NaLuS2 (space group R-3m)
functional: PBEsol
directionally averaged hole effective mass (harmonic mean): 0.477 mₑ

Ag2In (space group P63/mmc)
functional: r²SCAN
calculated density: 9.571 g/cc
mean nearest-neighbour distance: 2.806 angstrom
lattice parameter along the a axis: 4.781 angstrom
cell length c: 5.795 angstrom
d_avg (Ag site to first-shell neighbours): 3.039 angstrom

In2S3 (space group R-3c), +0.8% biaxial strain in the (0001) plane
functional: PBE
remark: without LO-TO splitting
highest phonon wavenumber at q = 0 (without LO–TO splitting): 313 cm-1
measured: unstrained In2S3 (beta, I41/amd): highest zone-centre phonon = 368 cm⁻¹ (300 K, Raman)

ordered Sn0.75Si0.25O2 (space group R-3), (10-10) plane strained biaxially by +3%
functional: PET-OMat-S (machine-learned potential)
average volume per atom: 10.8 A^3/atom

InGa3Al2N6 (space group Cm)
functional: PET-OMAD-S (machine-learned potential)
frequency of the lowest Γ-point optical mode (negative values denote imaginary frequencies): 94.65 cm-1

ordered RuGe0.5Si0.5 (space group P21/m)
functional: r²SCAN
density of states within about 0.2 eV of the Fermi energy: 0.653 states/eV per atom

Sr2HfPbO6 (space group Fm-3m), at 5 GPa
functional: GW (G0W0@PBEsol)
calculated E_g: 4.22 eV

Hf8N5 (space group P-4m2), uniaxially strained by +3.6% along [001], zero transverse strain
functional: rSCAN
density of states within about 0.4 eV of the Fermi energy: 0.422 states/eV per atom

CaZrAs2Si2 (space group Imm2)
functional: PBE
formation energy per atom: -0.33 eV/atom

MnFe3 (space group P-6m2)
functional: r²SCAN
remark: doubtful: it includes the strain energy of another functional's geometry
total energy with respect to the Cmmm structure: 435.7 meV atom⁻¹

Al3BP4 (space group P-43m)
functional: r2SCAN+D4
Voigt–Reuss–Hill shear modulus: 65.10 GPa
VRH Young's modulus: 161.8 GPa
C11: 167.3 GPa
C12: 73.27 GPa
C44: 80.96 GPa

ordered In0.25Ga0.75Te (space group P3m1), uniaxially strained by -1.5% along [1-100]
functional: rVV10
lattice parameter along the a axis: 4.195 angstrom
cell length c: 16.98 angstrom
calculated density: 5.305 g/cc
mean nearest-neighbour distance: 2.665 angstrom
distance from indium to the closest atom in its first coordination shell: 2.657 angstrom
longest In–neighbour distance in the first coordination sphere: 2.860 angstrom